Simulation summary

crystal & space group & case & method & remark & result & experiment \\
\hline
TaAlRu & Pmma & - & DFT-HSE06 & without LO-TO splitting & highest zone-center phonon 350 cm⁻¹ & - \\
tetragonal Mn₂FePtCo₂ & No. 99 & - & mBEEF & - & computed band gap 0.00 eV & - \\
tetragonal Sr₂HfNiO₆ & No. 123 & (110) in-plane biaxial strain of -1.5% & PET-OMat-S (machine-learned potential) & - & energy relative to the unstrained cell 4.820 meV/atom; mean in-plane stress, positive in tension -4.053 GPa & - \\
chalcopyrite copper gallium sulfide & No. 122 & - & DFT-HSE06 & - & computed smallest direct gap 2.201 eV; hole mass (harmonic mean over directions) 0.505 m_e & band gap = 2.38 eV (chalcopyrite, 298 K), hole mass = 0.69 m_e (single crystal, Hall-effect analysis) \\
tetragonal Sm₂ZnSi & No. 123 & - & SevenNet-0 (machine-learned potential) & - & elastic constant C44 26.65 GPa; Poisson's ratio (Hill average) 0.375; longitudinal speed of sound in a polycrystal 3.439 km/s; transverse speed of sound in a polycrystal 1.539 km/s; elastic Debye temperature 180.9 K & - \\
rhombohedral PbBi₂HfO₆ & No. 146 & - & DD-RSH-CAM & - & computed smallest direct gap 4.015 eV; median energy of the optical transitions 7.537 eV & - \\
rhombohedral CuGePSe & No. 160 & under biaxial strain of +1.5% in the (10-10) plane, other dimensions fixed & DFT-r2SCAN & - & mean distance to the nearest neighbour 2.301 Å; shortest distance from Ge to its first shell of neighbours 2.381 Å; longest distance from Ge to its first shell of neighbours 2.446 Å & - \\
zinc-blende gallium nitride & No. 216 & [110] axis strained uniaxially by -2.4% & DFT-PBEsol & - & static dielectric constant 10.4 & unstrained GaN (zincblende, F-43m): static permittivity = 9.4 (300 K) \\
hexagonal Sc₆RuSe₂ & No. 189 & - & MACE-MPA-0 (machine-learned potential) & - & shear modulus (Hill average) 30.55 GPa; Young's modulus (Hill average) 80.91 GPa; elastic constant C11 105.9 GPa; elastic constant C12 69.97 GPa; elastic constant C13 57.92 GPa; elastic constant C33 108.1 GPa & - \\
Mo2IrAg2Pt3 & Pmm2 & on the lattice of Mo2IrCo2Pt3 & DFT-r2SCAN & - & elastic Debye temperature 344.0 K & - \\
Ge4Sn2Te3Se3 & C2/m & - & PET-OMat-S (machine-learned potential) & without LO-TO splitting & highest zone-center phonon 162 cm⁻¹ & - \\
orthorhombic ZnS (zinc sulfide) & No. 63 & - & rVV10 & - & formation energy -0.54 eV per atom & ZnS (F-43m): formation enthalpy = -206.1 kJ/mol \\
trigonal AgAuNiSn & No. 156 & pressure: 10 GPa & HSEsol & - & computed band gap 0.00 eV & - \\
Ag2O & Pnma & - & DFT-r2SCAN & - & formation energy -0.08 eV per atom & Ag2O (phase not stated): formation enthalpy = -31 kJ/mol (from decomposition to the elements) \\
trigonal Ti₂NiF₉ & No. 164 & - & DFT-r2SCAN & doubtful & formation energy -3.31 eV per atom & - \\
monoclinic Cd₃AlGa₂Bi₃Te₃ & No. 9 & - & DFT-r2SCAN & - & volume 33.6 Å³ per atom & - \\